MS1 predicts that a Cr-for-Re substitution (next to 3 Re, 1 S, 3 Se and 2 Te) in Re2SSe2Te in P-1, No. 2 (1 in 12) has a calculated widest gap near the Fermi level of 0.347 eV and a calculated gap between filled and empty levels of 0.347 eV.

r2SCAN+D3(BJ) predicts that the (001) facet of InNY2 in Cmcm, No. 63 (4.8 Å film) has a surface energy of 1.2 J/m².

r2SCAN meta-GGA gives the (11-20) facet of F6MnSr in R-3m, No. 166 (3.6 Å film) a largest spin moment on one atom of 2.578 μB.

DFT (PBEsol) gives the (110) surface of Pt3S4Te2 in C2/m (11.3 Å film) a work function of 5.1 eV.

optB88-vdW gives a S-for-P substitution in PPdSr in P63/mmc, No. 194 (1 in 8) (remark: doubtful: it includes the strain energy of another functional's geometry) a substitution energy of -1.1 eV.

SG4 gives the (100) facet of GeSiSn2 in Ama2, No. 40 (8.5 Å film, hydrogen-capped) (remark: doubtful: it includes the strain energy of another functional's geometry) a surface energy relative to the bulk and H2 molecules of 0.255 J/m².

vdW-DF-cx predicts that Pt substituting for Si in Nb3Si2 in P4/mbm (1 in 12) (remark: doubtful: it includes the strain energy of another functional's geometry) has a substitution energy of 0.2 eV.

HSE06 hybrid DFT predicts that GePb2SSn2Te4 in Imm2, No. 44 has an onset of strong absorption (10 per μm) of 1.224 eV, a reflectance at 589 nm of 61.13 %, a refractive index at 589 nm of 4.642, an extinction coefficient at 589 nm of 3.993, a refractive index at 193 nm of 1.246 and an extinction coefficient at 193 nm of 1.748.

HSE06 hybrid DFT predicts that the (101) facet of AlAu2Pd2 in I4/mmm, No. 139 (8.6 Å film) has a work function of 4.5 eV.

r2SCAN meta-GGA predicts that In substituting for Ga in Ga2Al in P4/mmm (1 in 36) has a density of states within about 0.4 eV of the Fermi level of 0.359 states/eV per atom.

MGGAC predicts that a (100) film of PdAu4In (about 9 Å thick (on the ordered crystal's own axes), with Ni for the outermost Au) (remark: doubtful) has a work function of 4.2 eV.

SG4 predicts that PdSi2Ti2 in C2/m, No. 12 has a density of states within about 0.4 eV of the Fermi level of 0.609 states/eV per atom.

DFT (PBEsol) predicts that a N-for-C substitution (site 1 of 2) in C3Hf4O in Cmmm, No. 65 (1 in 12) has a density of states within about 0.4 eV of the Fermi level of 0.231 states/eV per atom.

DFT (PBEsol) predicts that Rh3Co5 in P2/m has a density of states within about 0.4 eV of the Fermi level of 1.401 states/eV per atom, a spin polarisation near the Fermi level of -26.25 % and a largest spin moment on one atom of 1.795 μB.

HISS predicts that the (110) facet of Au5ScY4 in P4/mmm, No. 123 (9.9 Å film) (remark: doubtful: it includes the strain energy of another functional's geometry) has a surface energy of 1.1 J/m².

HSE06 hybrid DFT predicts that a Pd-for-Pt substitution in PtRu4 in P63/mmc, No. 194 (12.5% Pd) (remark: doubtful: differences from other cells or methods may come from unequal k-meshes, smearings or other settings) has a density of states within about 0.4 eV of the Fermi level of 0.727 states/eV per atom.

DFT (PBEsol) gives Cu3InO2 in Ibam, No. 72 a density of states within about 0.4 eV of the Fermi level of 0.145 states/eV per atom, a shear modulus (Hill average) of 4.32 GPa, a Young's modulus (Hill average) of 12.78 GPa and a Poisson's ratio (Hill average) of 0.477.

HSE06 hybrid DFT gives the (110) surface of Fe2CoAl in F-43m (6.0 Å film) a calculated band gap of 0.0 eV.

HSE06 hybrid DFT gives the (100) facet of Ag2S in P212121, No. 19 (8.8 Å film) (remark: doubtful: it includes the strain energy of another functional's geometry) a surface energy of 0.0 J/m².

HSE06 hybrid DFT gives a (110)-oriented film of BaGaPd (about 10 Å thick (on the ordered crystal's own axes)) a calculated band gap of 0.0 eV.

HSEsol predicts that the (100) facet of Cl5Fr2MoO in I4mm, No. 107 (7.3 Å film) has a largest spin moment on one atom of 0.477 μB.

DFT (PBEsol) predicts that a Lu-for-Mg substitution in wurtzite-stannite Cu2MgS4Si (1 in 4) has a substitution energy of 0.4 eV.

Experiment gives Sn (I41/amd) a mean surface energy of 0.69 J/m². DFT-LDA gives the (101) surface of bct Sn in I4/mmm (10.3 Å film) (remark: doubtful: it includes the strain energy of another functional's geometry) a surface energy of 0.5 J/m².

DFT (PBEsol) gives a neutral Zn vacancy (site 3 of 3) in GaSn3Sr2Zn4 in P-4m2, No. 115 (30-atom cell) a mean outward shift of the defect site's first shell of neighbours of -0.175 Å and a largest shift of a host atom of 0.335 Å.

DFT (PBEsol) gives a neutral He interstitial in AgPd3Ti2 in P4/mmm, No. 123 (24-atom cell, from the pure elements) a formation energy of 3.4 eV.

r2SCAN meta-GGA predicts that a P-for-C substitution in CSc2 in P-3m1, No. 164 (1 in 9) has a lattice constant a of 3.367 Å, a lattice constant c of 5.683 Å, a mean distance from the doped site to its 6 nearest neighbours of 2.499 Å and a change in volume per atom of 3.038 %.

HSE06 hybrid DFT gives the (001) facet of AcBr2I in Cmcm, No. 63 (9.5 Å film) an ionization energy of 7.4 eV.

r2SCAN+rVV10 predicts that Pb4S4Se3Sn4Te in Cm, No. 8 (remark: doubtful: it includes the strain energy of another functional's geometry) has a formation energy of -0.6 eV per atom.

DFT (PBEsol) predicts that the (111) surface of Hf2Co6B in Fm-3m (8.6 Å film) has a work function of 4.9 eV.

PET-MAD-S 1.6 (machine-learned potential) predicts that AsMgPSi in I212121, No. 24 has a volume of 22 Å³ per atom.

In experiments on undoped AgGaSe2 (I-42d), the band gap is 1.79 eV. DFT (PBEsol) predicts that Lu substituting for Ag in chalcopyrite AgGaSe2 in I-42d (1 in 8) has a calculated widest gap near the Fermi level of 0.246 eV and a calculated gap between filled and empty levels of 0.000 eV.

DFT (PBEsol) gives In substituting for Ag in Pt9AgCu2 in P4/mmm (1 in 4) a substitution energy of -1.4 eV.